Simulation summary

Q: What does r2SCAN+U give for trigonal Cr1 O6 Pr1 Te1 (space group P3̄1c, trigonal) (at 300 K)?
A: The lattice contribution to the thermal conductivity parallel to a is 8.2 W m-1 K-1, the lattice thermal conductivity along [010] is 8.2 W m-1 K-1 and the lattice thermal conductivity along the c axis is 6.7 W m-1 K-1.

Task: estimate the HSE06+SOC result for hole transport in tetragonal cesium zinc chloride Cs₃ZnCl₅ (space group I4/mcm, tetragonal) (remark: The holes are so heavy that they may hop rather than move in bands, which the calculation assumes).
Answer: Seebeck coefficient at 900 K and a carrier concentration of 1e+18 cm⁻³ 818 uV/K, Seebeck coefficient at 900 K and a carrier concentration of 1e+19 cm⁻³ 619 uV/K, Seebeck coefficient at 900 K and a carrier concentration of 1e+20 cm⁻³ 420 uV/K and Seebeck coefficient at 900 K and a carrier concentration of 1e+21 cm⁻³ 219 uV/K

Q: What does HSE06+SOC give for negative charge carriers (e⁻) in tetragonal lead titanium oxide Pb₉TiO₁₁ (space group P4, tetragonal)?
A: The Seebeck coefficient at 900 K and a carrier concentration of 1e+18 cm⁻³ is -593 uV/K, the Seebeck coefficient at 900 K and a carrier concentration of 1e+19 cm⁻³ is -396 uV/K, the Seebeck coefficient at 900 K and a carrier concentration of 1e+20 cm⁻³ is -211 uV/K and the Seebeck coefficient at 900 K and a carrier concentration of 1e+21 cm⁻³ is -77 uV/K.

Q: What does r2SCAN+SOC give for electrons in Cu3SbS3 (space group P212121) (remark: The undoped crystal's own electrons and holes change the coefficient by 10 μV/K or more up to 10¹⁸ per cm³ at 900 K, and the second set's often at heavier doping and lower temperature too. Those values hang on the gap, and on giving electrons and holes the same relaxation time. r2SCAN usually makes a gap too narrow. HSE06 gives these bands a gap of 1.93 eV)?
A: The Seebeck coefficient at room temperature and a carrier concentration of 1e+18 cm⁻³ is -609 uV/K, the Seebeck coefficient at room temperature and a carrier concentration of 1e+19 cm⁻³ is -411 uV/K, the Seebeck coefficient at room temperature and a carrier concentration of 1e+20 cm⁻³ is -218 uV/K and the Seebeck coefficient at room temperature and a carrier concentration of 1e+21 cm⁻³ is -64 uV/K.

Q: What does DFT (r2SCAN) give for trigonal Ba1 Ge4 O9 (space group P321, trigonal) (at 600 K)?
A: The intragrain lattice thermal conductivity along a for a grain size of 100 nm is 1.3 W m-1 K-1, the lattice contribution to the thermal conductivity along b within one grain of size 100 nm is 1.3 W m-1 K-1 and the c-axis κph within one 100 nm crystallite is 3.0 W m-1 K-1.

Q: What does r2SCAN+U and HSE06 give for monoclinic Fe₂C₂N₃H₃F₅ (space group C2/c, monoclinic)?
A: The electronic contribution to the dielectric constant is 2.63, the phonon contribution to the static permittivity is 3.72, the refractive index is 1.62, the birefringence magnitude is 0.175, the reflectivity below the band gap is 0.056 and the electronic polarizability αe is 13.6 Å³ per formula unit.

Q: What does r2SCAN+SOC give for hole transport in monoclinic Ba1 O4 Sr1 (space group C2/m, monoclinic)?
A: The Seebeck coefficient at 600 K and a carrier concentration of 1e+18 cm⁻³ is 820 uV/K, the Seebeck coefficient at 600 K and a carrier concentration of 1e+19 cm⁻³ is 622 uV/K, the Seebeck coefficient at 600 K and a carrier concentration of 1e+20 cm⁻³ is 424 uV/K and the Seebeck coefficient at 600 K and a carrier concentration of 1e+21 cm⁻³ is 237 uV/K.

Task: estimate the r2SCAN+rVV10 result for ilmenite-type TlSbO3 (space group R-3) (remark: without LO-TO splitting).
Answer: maximum zone-center phonon frequency (no LO-TO splitting) 658 cm⁻¹

Task: estimate the HSE06+SOC result for negative charge carriers (e⁻) in trigonal cadmium oxide CdO (space group P3m1, trigonal).
Answer: Seebeck coefficient at 600 K and a carrier concentration of 1e+18 cm⁻³ -354 uV/K, Seebeck coefficient at 600 K and a carrier concentration of 1e+19 cm⁻³ -172 uV/K and Seebeck coefficient at 600 K and a carrier concentration of 1e+20 cm⁻³ -54 uV/K

Q: What does r2SCAN+SOC give for negative charge carriers (e⁻) in Pu2C3-type Y₂C₃ (remark: The undoped crystal's own electrons and holes change the coefficient by 10 μV/K or more up to 10²¹ per cm³ at 300 K, up to 10²¹ at 600 K and up to 10²¹ at 900 K, and the second set's often at heavier doping and lower temperature too. Those values hang on the overlap, and on giving electrons and holes the same relaxation time. r2SCAN can close a real gap. HSE06 gives these bands no gap)?
A: The Seebeck coefficient at 600 K and a carrier concentration of 1e+18 cm⁻³ is -15 uV/K, the Seebeck coefficient at 600 K and a carrier concentration of 1e+19 cm⁻³ is -16 uV/K, the Seebeck coefficient at 600 K and a carrier concentration of 1e+20 cm⁻³ is -19 uV/K and the Seebeck coefficient at 600 K and a carrier concentration of 1e+21 cm⁻³ is -41 uV/K.

Q: What does DFT (r2SCAN) give for orthorhombic hafnium zirconium oxide HfZrO₄ (space group Cmmm, orthorhombic)?
A: The mean on-site interatomic force constant (IFC) for Hf is 335 N/m, the mean on-site interatomic force constant (IFC) for Zr is 328 N/m and the mean on-site interatomic force constant (IFC) for O is 204 N/m.

Task: estimate the r2SCAN+rVV10 result for half-Heusler ThRhSb.
Answer: rms vibrational amplitude of thorium along a single axis at T = 0 K 0.028 angstrom, rms vibrational amplitude of rhodium along a single axis at T = 0 K 0.041 angstrom and rms vibrational amplitude of antimony along a single axis at T = 0 K 0.034 angstrom

Task: estimate the PBEsol+U result for ilmenite-type MnGeO3 (space group R-3) (remark: without LO-TO splitting).
Answer: maximum zone-center phonon frequency (no LO-TO splitting) 670 cm⁻¹

Q: What does r2SCAN+rVV10 and r2SCAN give for RbGaS2 (space group C2/c)?
A: The frequency of the most intense IR-active phonon is 307 cm⁻¹, the absolute infrared intensity of the most intense band is 176 km/mol, the total IR intensity is 959 km/mol and the highest polar LO phonon frequency is 398 cm⁻¹.

Q: What does r2SCAN+U give for triclinic strontium vanadium oxide SrVO₃ (space group P1̄, triclinic) (at 300 K)?
A: The intragrain lattice thermal conductivity along a for a grain size of 100 nm is 2.8 W m-1 K-1, the lattice contribution to the thermal conductivity along b within one grain of size 100 nm is 1.9 W m-1 K-1 and the c-axis κph within one 100 nm crystallite is 1.8 W m-1 K-1.

Task: estimate the DFT (r2SCAN) result for cubic silver zinc manganese selenide AgZnMn₄Se₈ (space group F4̄3m, cubic).
Answer: F_vib(50 K) 26 meV/atom, F_vib(100 K) 21 meV/atom, F_vib(200 K) -2 meV/atom, F_vib(298 K) -36 meV/atom, F_vib(600 K) -184 meV/atom and F_vib(1000 K) -439 meV/atom

Task: estimate the r2SCAN+rVV10 result for monoclinic C2 Fe1 N2 S2 (space group C2/m, monoclinic) (remark: without LO-TO splitting).
Answer: maximum zone-center phonon frequency (no LO-TO splitting) 2152 cm⁻¹

Q: What does DFT (r2SCAN) give for CaCuScSe3 (space group P21/m)?
A: The electronic contribution to the dielectric constant is 7.73, the phonon contribution to the static permittivity is 9.71, the refractive index is 2.78, the birefringence magnitude is 0.327, the reflectivity below the band gap is 0.222 and the electronic polarizability αe is 21.9 Å³ per formula unit.

Task: estimate the r2SCAN+rVV10 result for monoclinic F8 Si1 Sn2 (space group C2/m, monoclinic).
Answer: formation energy per atom -2.9 eV/atom

Q: What does DFT (r2SCAN) give for trigonal intermetallic Li₃CeBi₂ (space group P3̄m1, trigonal) (at 600 K)?
A: The intragrain lattice thermal conductivity along a for a grain size of 100 nm is 1.6 W m-1 K-1, the lattice contribution to the thermal conductivity along b within one grain of size 100 nm is 1.6 W m-1 K-1 and the c-axis κph within one 100 nm crystallite is 1.1 W m-1 K-1.

Task: estimate the HSE06+SOC result for holes in BaMg(SeO4)2 (space group R-3) (remark: The holes are so heavy that they may hop rather than move in bands, which the calculation assumes).
Answer: largest ratio of power factor to scattering time at room temperature 12 ×10¹⁰ W/(m K² s), largest ratio of power factor to scattering time at 600 K 18 ×10¹⁰ W/(m K² s) and largest ratio of power factor to scattering time at 900 K 18 ×10¹⁰ W/(m K² s)

Q: What does r2SCAN and r2SCAN+rVV10 give for orthorhombic Ba4 Ge1 S8 Si1 (space group Pmc2₁, orthorhombic) (remark: signs depend on the cell's orientation)?
A: The optical-phonon contribution to the Pockels tensor element r42 is -0.61 pm/V, the optical-phonon contribution to the Pockels tensor element r51 is 0.37 pm/V, the optical-phonon contribution to the Pockels tensor element r23 is -0.19 pm/V, the optical-phonon contribution to the Pockels tensor element r13 is -0.36 pm/V and the optical-phonon contribution to the Pockels tensor element r33 is -0.02 pm/V.

Q: What does DFT (r2SCAN) give for orthorhombic barium zinc oxide BaZnO₂ (space group Pnma, orthorhombic) (at 300 K)?
A: The third-order anharmonic force in classically sampled thermal configurations as a percent of the harmonic force is 22, the percent of heat-carrying phonon scattering due to four-phonon processes is 8 and the tunnelling contribution as a percentage of thermal conductivity is 8.

Q: What does DFT (r2SCAN) give for triclinic Li2 O4 Rb2 Si1 (space group P1̄, triclinic) (at 300 K)?
A: The third-order anharmonic force in classically sampled thermal configurations as a percent of the harmonic force is 18, the percent of heat-carrying phonon scattering due to four-phonon processes is 14 and the tunnelling contribution as a percentage of thermal conductivity is 23.

Task: estimate the DFT (r2SCAN) result for orthorhombic calcium gallium sulfide CaGa₂S₄ (space group Fddd, orthorhombic) (at 300 K).
Answer: phonon thermal conductivity (κph) 2.2 W m-1 K-1, monoisotopic lattice thermal conductivity 2.2 W m-1 K-1, polycrystalline lattice thermal conductivity (100 nm grain size) 1.5 W m-1 K-1, lattice component of thermal diffusivity 1.3 mm²/s, constant-volume heat capacity 1.69 MJ/(m³ K) and heat-capacity-weighted relative anharmonic linewidth (% of phonon frequency) 2.0

Q: What does HSE06+SOC give for hole transport in orthorhombic Ga1 O4 P1 (space group C222₁, orthorhombic) (remark: The holes are so heavy that they may hop rather than move in bands, which the calculation assumes)?
A: The Seebeck coefficient at 900 K and a carrier concentration of 1e+18 cm⁻³ is 870 uV/K, the Seebeck coefficient at 900 K and a carrier concentration of 1e+19 cm⁻³ is 672 uV/K, the Seebeck coefficient at 900 K and a carrier concentration of 1e+20 cm⁻³ is 474 uV/K and the Seebeck coefficient at 900 K and a carrier concentration of 1e+21 cm⁻³ is 275 uV/K.

Task: estimate the r2SCAN+U+rVV10 and HSE06 result for monoclinic manganese rhenium oxide MnRe₂O₈ (space group C2/m, monoclinic).
Answer: highest polar LO phonon frequency 1019 cm⁻¹

Q: What does HSE06+SOC give for hole transport in monoclinic As1 Cd2 P3 Si2 (space group C2, monoclinic)?
A: The largest ratio of power factor to scattering time at room temperature is 23 ×10¹⁰ W/(m K² s), the largest ratio of power factor to scattering time at 600 K is 51 ×10¹⁰ W/(m K² s) and the largest ratio of power factor to scattering time at 900 K is 67 ×10¹⁰ W/(m K² s).

Q: What does HSE06+SOC give for negative charge carriers (e⁻) in rocksalt LaAs (space group Fm3̄m, cubic)?
A: The Seebeck coefficient at 900 K and a carrier concentration of 1e+18 cm⁻³ is -46 uV/K, the Seebeck coefficient at 900 K and a carrier concentration of 1e+19 cm⁻³ is -52 uV/K, the Seebeck coefficient at 900 K and a carrier concentration of 1e+20 cm⁻³ is -90 uV/K and the Seebeck coefficient at 900 K and a carrier concentration of 1e+21 cm⁻³ is -56 uV/K.

Task: estimate the DFT (r2SCAN) result for orthorhombic calcium manganese nitride Ca₃MnN₄ (space group Pnma, orthorhombic) (remark: without LO-TO splitting).
Answer: maximum zone-center phonon frequency (no LO-TO splitting) 848 cm⁻¹

Task: estimate the DFT (r2SCAN) result for Sc 2p core-level photoemission in tetragonal O1 Sc2 Si2 Sr2 (space group I4/mmm, tetragonal) (reference: scandium, in space group 194).
Answer: binding energy EB (EF = 0) 399.19 eV, core-level shift (CLS) 0.89 eV, initial-state component of the XPS chemical shift 0.54 eV and final-state part of the XPS binding energy shift 0.34 eV

Task: estimate the r2SCAN and HSE06 result for beta-MnS (space group F4̄3m, cubic).
Answer: electronic contribution to the dielectric constant 5.08, phonon contribution to the static permittivity 2.52, refractive index 2.25, birefringence magnitude 0.000, reflectivity below the band gap 0.148 and electronic polarizability αe 5.85 Å³ per formula unit
As measured, MnS (Fm-3m) has an electronic permittivity of 6.8 (powder, analysis of reststrahlen reflectance). As measured, MnS (α, Fm-3m) has a refractive index of 2.807 (single crystal, at 600 nm, from optical transmission).